DFT results

Compound; Space group; measured; Functional; Remark; Result
TlCrS2; P21/m, #11; -; r²SCAN; -; electron band mass 0.43 m0
Ba5P2; C2/c; -; r²SCAN+rVV10; -; ΔHf -0.87 eV per atom
Li2Sr3Tl; P-3m1; -; r²SCAN; -; "mean Bader charge on strontium atoms 1.11 e; mean Bader charge on thallium atoms -3.27 e"
MnTi3S8; R-3m, #166; -; r²SCAN+rVV10; -; "Vzz at the Mn nucleus -1.98 ×10²¹ V/m²; quadrupole asymmetry parameter for manganese 0.03; absolute value of eQV_zz/h at the manganese nucleus 15.8 MHz; highest NQR transition frequency for Mn 4.73 MHz; Vzz at the Ti nucleus -1.74 ×10²¹ V/m²; quadrupole asymmetry parameter for titanium 0.21"
V3Ru3Rh2; Pmmm, #47; -; r²SCAN; -; μ_Rh -0.03 μB
SrCaAl4; F-43m, #216; -; r²SCAN; -; "R(450 nm) 62 %; R(550 nm) 52 %; R(633 nm) 59 %; R(650 nm) 60 %"
Mg3Ga8Al3; Immm, #71; -; r²SCAN; -; "mean Mg Bader volume 7.3 Å^3; mean Ga Bader volume 23.2 Å^3; mean Al Bader volume 15.1 Å^3"
CuZnAl4; I41/amd, #141; -; r²SCAN; -; "mean Bader charge on copper atoms -3.16 e; mean Bader charge on zinc atoms -2.62 e; mean Bader charge on aluminum atoms 1.44 e"
Li3AgBr4; Pmn21, #31; -; r²SCAN+rVV10; -; "electron occupation of the 4d subshell per silver atom 9.9; Ag 4d-band center vs. VBM (occupied states) -1.54 eV; electron occupation of the 4p subshell per bromine atom 5.7; Br 4p-band center vs. VBM (occupied states) -1.86 eV"
Sr2PdPt3As4; P-4m2, #115; -; HSE; -; calculated Eg 0.00 eV
RbMn5Se8; C2/m, #12; -; r²SCAN; -; "electron occupation of the 4p subshell per rubidium atom 6.0; occupied Rb 4p band center relative to the Fermi level -11.50 eV; electron occupation of the 3d subshell per manganese atom 5.3; occupied Mn 3d band center relative to the Fermi level -3.62 eV; electron occupation of the 4p subshell per selenium atom 4.8; occupied Se 4p band center relative to the Fermi level -3.14 eV"
NaOsAsO6; C2; -; r²SCAN; -; "mean Na Bader volume 8.8 Å^3; mean Os Bader volume 10.4 Å^3; mean As Bader volume 6.2 Å^3; mean O Bader volume 14.4 Å^3"
C17H18N2O2; P-1, #2; -; r²SCAN+rVV10; -; energy separation between the two highest valence bands 0.04 eV
LuCoGa5; P4/mmm, #123; Debye temperature 344 K (calorimetric, T^3 term of heat capacity from earlier work); r²SCAN; metallic, and in good metals electrons carry most of the heat; "ratio of bulk to shear moduli (K/G) 1.66; longitudinal wave velocity 4.65 km s⁻¹; shear wave velocity 2.69 km s⁻¹; Debye sound velocity vD 2.99 km s⁻¹; Debye temperature TD 350 K; lower limit of lattice thermal conductivity 0.87 W/m·K"
Nb2VAu; P4/mmm; -; r²SCAN; -; V/N 16.7 Å³ per atom
BaYCl5; C2/c; -; r²SCAN+rVV10 shifted to the HSE06 gap; -; "threshold energy for direct absorption of 1 per micrometer 5.76 eV; calculated blueshift of the absorption onset from the bandgap 0.19 eV; threshold energy for direct absorption of 10 per micrometer 5.84 eV; optical absorption coefficient for vertical transitions at a wavelength of 589 nm 0.00 per μm; limiting efficiency of a 0.5-micrometre-thick solar cell based on the direct absorption spectrum 0.0 %"